Formula	Space group	System	Theory	Remark	Highest zone-center phonon [cm-1]	observed
Ca6 S6 Se2 Zr1	Fm-3m, no. 225	-	PET-OMat-S (machine-learned potential)	without LO-TO splitting	293	-
Al1 B1 P2	P3m1, no. 156	at 3 GPa	r2SCAN meta-GGA	without LO-TO splitting	716	-
Cu3 Sc4	R-3m, no. 166	-	SevenNet-l3i5 (machine-learned potential)	without LO-TO splitting	234	-
Al1 As3 Ga1 In1	Imm2, no. 44	-	r2SCAN meta-GGA	without LO-TO splitting	365	-
NbWSi	Pnma	on the lattice of HfWSi	DFT (PBEsol)	without LO-TO splitting	418	-
La1 Ni2 P2	I4/mmm, no. 139	at 6 GPa	CHGNet 0.3.0 (machine-learned potential)	without LO-TO splitting	288	-
ramsdellite TiO2	Pnma, no. 62	-	DFT (PBEsol)	without LO-TO splitting	837	TiO2 (rutile, P42/mnm): highest zone-centre phonon = 826 cm⁻¹ (single crystal, B2g mode)
Ag2 Cu1 Pt1	P4mm, no. 99	-	DFT (PBEsol)	without LO-TO splitting	220	-
In2 N7 Sc4 Y1	R3m, no. 160	-	r2SCAN meta-GGA	without LO-TO splitting	638	-
Al1 Cu1	Pm-3m, no. 221	+1.6% biaxial strain in the (001) plane	DFT-LDA	without LO-TO splitting	264	-
beta-HgS	-	-	r2SCAN meta-GGA	without LO-TO splitting	158	HgS (F-43m): highest zone-centre phonon = 177 cm⁻¹ (film, optical spectra)
Au1 Mo1 V2	P4/mmm, no. 123	on the lattice of Ti2MoAu	PET-MAD-S 1.6 (machine-learned potential)	without LO-TO splitting	237	-
Al2 Cu1 Li1 Se4	I-4, no. 82	-	DFT-LDA	without LO-TO splitting	394	-
Ge2 In1 Sb1	I-42d, no. 122	-	SevenNet-l3i5 (machine-learned potential)	without LO-TO splitting	211	-
As2 Nb1 Si2 Ti1	P4mm, no. 99	-	r2SCAN meta-GGA	without LO-TO splitting	411	-
Cs2KAlCl6	Fm-3m	-	r2SCAN+D3(BJ)	without LO-TO splitting	345	-